Computed values

| Crystal | Space group | System | Method | Remark | Result | measured |
|---|---|---|---|---|---|---|
| tetragonal Be2CuAlTe4 | I-42m | - | r²SCAN+SOC | - | volume 25.0 Å³ per atom | - |
| Ti3NbN4 | Pm-3m | - | PBEsol | - | ν_VRH 0.229; polycrystalline longitudinal sound velocity 9.615 km s⁻¹; aggregate shear-wave velocity VS 5.702 km s⁻¹; θD^el 883.2 K | - |
| cubic Pt4AlGa3Ge4 | P-43m | under uniaxial strain of +2% in the [001] direction | vdW-DF2 | - | volume 20.6 Å³ per atom | - |
| SnCdS2 | P-3m1 | - | r2SCAN | - | formation enthalpy -0.51 eV/atom | - |
| tetragonal Ag2HgGeSe4 | I-42m | - | HSE06 | - | conduction-band effective mass 0.07 m0 | - |
| Fe2Rh | Fd-3m | - | PET-OMat-S (machine-learned potential) | - | formation enthalpy 0.04 eV/atom | - |
| rhombohedral bismuth chromite (BiCrO3) | R-3c | - | SCAN+rVV10 | not the ground state | harmonic average of the effective mass of holes over crystal directions 1.593 m0; largest atomic spin magnetic moment 2.778 Bohr magnetons | BiCrO3 (monoclinic distorted perovskite, C2/c): ordered moment = 2.55 μB (powder, for Cr, neutron diffraction) |
| trigonal KMgPCl6 | P312 | (10-10)-plane biaxial strain: +3.6% | PBEsol | - | volume 28.2 Å³ per atom | - |
| orthorhombic Rb2NbSeBr3Cl2 | Fmm2 | - | PBEsol | - | volume 30.4 Å³ per atom | - |
| rhombohedral RbCrTe2 | R3m | - | SCAN | - | magnetic moment per atom 0.75 μ_B/atom | - |
| tetragonal NbIrCo2 | P4/mmm | (110)-plane biaxial strain: +0.8% | PBEsol | - | ρ(300 K) 12.3 μΩ cm | - |
| rhombohedral NaLu2NbO6 | R3 | - | PBEsol | - | softest optical mode frequency at q = 0 (negative if unstable) 103.7 cm-1; mean clamped-ion dielectric constant 4.289; orientationally averaged refractive index in the long-wavelength limit 2.071; birefringence (ne − no) -0.059 | - |
| orthorhombic barium pyroarsenate (Ba2As2O7) | Imma | - | r2SCAN | doubtful | mean clamped-ion dielectric constant 4.645; orientationally averaged refractive index in the long-wavelength limit 2.155 | - |
| 3R beta-CuCNS | R3m | +2% uniaxial strain along [11-20] | PBEsol | - | volume 16.7 Å³ per atom | unstrained CuCNS (Pbca): volume = 16.53 Å³/atom (diffraction) |
| rhombohedral Mg4SSeTe2 | R3m | - | PET-OMat-S (machine-learned potential) | - | elastic stiffness c44 11.94 GPa; ν_VRH 0.335; polycrystalline longitudinal sound velocity 4.242 km s⁻¹; aggregate shear-wave velocity VS 2.111 km s⁻¹; θD^el 228.3 K | - |
| NiB | Pnma | - | HISS | - | electronic density of states near the Fermi level (within about 0.2 eV) 0.234 states/eV per atom | - |